Calculated properties

Q: What does LAK give for TiMoAlC (No. 187)?
A: The theoretical bandgap energy is 0.00 eV.

Q: What does PBEsol give for Mn<sub>3</sub>Sn (No. 194) (spin polarisation off)?
A: The mean atomic volume is 12.9 Å³ per atom.

Q: What does PET-OMAD-S+D3(BJ) (machine-learned potential) give for fluoroperovskite cesium calcium fluoride (biaxial ε<sub>∥</sub> = +1%, (001) plane)?
A: The energy difference ΔE with respect to the unstrained lattice is 1.408 meV per atom and the mean in-plane normal stress in the tension-positive convention is 1.242 GPa.

Q: What does PBEsol give for CdZnGa4O8 (F-43m)?
A: The formation enthalpy is -1.80 eV/atom.

Q: What does PET-OMat-S (machine-learned potential) give for Hf<sub>3</sub>As<sub>4</sub> (No. 220)?
A: The polycrystalline longitudinal sound velocity is 4.271 km s⁻¹, the transverse elastic wave velocity in the polycrystal is 2.215 km s⁻¹ and the Debye temperature from elastic constants is 275.1 K.

Task: estimate the PW91 result for Ti2P4S (P-6m2).
Answer: mean atomic volume 22.1 Å³ per atom

Q: What does PBEsol give for MgGaSe2I (P2/m)?
A: The ⟨d⟩ from the Ga site to its 4 NNs is 2.507 Å.

Q: What does PBEsol give for LaYO3 (P-3m1) (remark: without LO-TO splitting)?
A: The highest optical phonon frequency at Γ is 543 1/cm.

Task: estimate the SCC-DFTB (tight binding) result for C (Fd-3m) (+1.2% biaxial strain in the (001) plane).
Answer: mean atomic volume 5.7 Å³ per atom
Experiment gives unstrained C (Fd-3m) a volume of 5.67 Å³/atom (323 K, diffraction).

Q: What does PBEsol give for α-quartz SiO2 (P3221) (at 3 GPa)?
A: The m<sub>e</sub>* is 0.48 m_0.
In experiments on SiO2 (amorphous), the electron mass is 0.5 m_e (film, tunnelling effective mass, thermally grown thin oxide, Fowler-Nordheim tunnelling).

Task: estimate the PBEsol result for HfZrTi<sub>2</sub>Si<sub>4</sub> (No. 6) (biaxial ε<sub>∥</sub> = +1%, (010) plane).
Answer: mean atomic volume 16.0 Å³ per atom

Q: What does PBEsol give for Re2AlB2 (Cmmm) (on the lattice of Mn2AlB2)?
A: The DOS within ~0.2 eV of E<sub>F</sub> is 0.256 states/eV per atom.

Task: estimate the PBE+D4 result for ordered In<sub>0.25</sub>Ga<sub>0.75</sub>S (No. 156).
Answer: formation enthalpy -0.67 eV/atom

Q: What does MACE-MPA-0 (machine-learned potential) give for GaAl2BAs4 (Pmm2)?
A: The mean atomic volume is 21.1 Å³ per atom.

Q: What does PBE+D3(BJ) give for TiPTe<sub>3</sub> (No. 148)?
A: The density is 5.900 g/cc, the mean distance to the closest neighbouring atom is 2.520 Å, the a-axis length is 6.800 Å, the c is 19.47 Å and the average distance from the Te site to the atoms in its nearest-neighbour shell is 2.536 Å.

Q: What does B3LYP give for GeSiO4 (P21) (+1.5% biaxial strain in the (001) plane, other dimensions held)?
A: The theoretical smallest valence-to-conduction band gap at the same k-point is 6.051 eV.

Task: estimate the r2SCAN result for LaAu3SiAl (P2/m).
Answer: theoretical bandgap energy 0.00 eV

Q: What does MACE-MPA-0 (machine-learned potential) give for AlB2-type yttrium diboride (remark: without LO-TO splitting)?
A: The highest optical phonon frequency at Γ is 597 1/cm.

Q: What does PBEsol give for ordered Ge<sub>0.25</sub>Si<sub>0.75</sub>C (No. 156) (+1.5% [0001] uniaxial strain)?
A: The m<sub>e</sub>* is 0.35 m_0.

Task: estimate the PBEsol result for BaCaZrTiO6 (F-43m).
Answer: m<sub>e</sub>* 0.57 m_0

Task: estimate the GFN1-xTB (tight binding) result for GeSi<sub>6</sub>C<sub>7</sub> (No. 160) (at p = 6 GPa).
Answer: mean atomic volume 11.4 Å³ per atom

Task: estimate the optB86b-vdW result for Si<sub>2</sub>CGe (No. 156).
Answer: mean atomic volume 14.8 Å³ per atom

Task: estimate the r2SCAN+D3(BJ) result for ZnSnSeTe (No. 187).
Answer: mean atomic volume 34.4 Å³ per atom

Q: What does r2SCAN give for CdHgZnSe<sub>3</sub> (No. 156)?
A: The VRH shear modulus G is 17.40 GPa, the VRH-averaged elastic modulus E is 47.13 GPa, the elastic constant C<sub>11</sub> is 78.48 GPa, the elastic constant C<sub>12</sub> is 39.13 GPa and the elastic constant C<sub>13</sub> is 38.55 GPa.

Task: estimate the HSE06@PBE result for Ba<sub>2</sub>ZnSb<sub>2</sub> (No. 72) (keeping the Ba<sub>2</sub>ZnBi<sub>2</sub> lattice).
Answer: theoretical smallest valence-to-conduction band gap at the same k-point 1.009 eV

Q: What does PBEsol give for TaMo<sub>2</sub>B<sub>6</sub> (No. 191) (+1.5% [11-20]/[1-100] shear strain) (remark: doubtful)?
A: The energy difference ΔE with respect to the unstrained lattice is 1.236 meV per atom.

Q: What does PET-MAD-S 1.6 (machine-learned potential) give for bismuth monotelluride (No. 166) (remark: doubtful: it includes the strain energy of another functional's geometry)?
A: The structural energy difference relative to the P-3m1 form is 161.0 meV per atom.

Q: What does r2SCAN give for Y3TiO6 (P-62m) (+2.25% biaxial strain in the (0001) plane, other dimensions held)?
A: The magnetic moment is 0.08 μ_B/atom.

Task: estimate the PET-OMAD-S (machine-learned potential) result for ScPb<sub>2</sub>NbO<sub>6</sub> (No. 38) (biaxial ε<sub>∥</sub> = -0.5%, (001) plane).
Answer: mean atomic volume 13.6 Å³ per atom

Q: What does PBE give for ordered Ge<sub>0.25</sub>Si<sub>0.75</sub> (No. 160) ((0001) in-plane biaxial strain of +2%, no out-of-plane cell relaxation)?
A: The theoretical smallest valence-to-conduction band gap at the same k-point is 0.686 eV.

Task: estimate the SevenNet-l3i5 (machine-learned potential) result for potassium tantalate (No. 221) ((001) in-plane biaxial strain of +2%, no out-of-plane cell relaxation).
Answer: lowest Γ-point phonon frequency excluding acoustic modes (imaginary reported as negative) -209.6 1/cm

Task: estimate the PBE+D3(BJ) result for GeHg2SnO5 (P3m1) (at 1.5 GPa).
Answer: mean atomic volume 14.3 Å³ per atom